Sn₂Ag₂Sr (#139) by DFT (LDA) → lattice constant a 4.603 Å, lattice constant c 11.26 Å, density 7.525 g/cm³, mean distance to the nearest neighbour 2.876 Å, shortest distance between two atoms 2.710 Å [experiment: a = 4.67, c = 11.73 Å (single crystal, single-crystal X-ray diffraction)]